Simulation summary

trigonal ordered In0.5Ga0.5N (P3m1, trigonal) by LDA => theoretical lowest direct band-gap energy E_dir 0.348 eV; vs experiment: In0.5Ga0.5N (alloy, wurtzite, P63mc): band gap 1.75 eV (film, 295 K, optical absorption)
Ca1 O4 Sn3, free-standing 2D crystal by HSE06@PBE => theoretical lowest direct band-gap energy E_dir 2.670 eV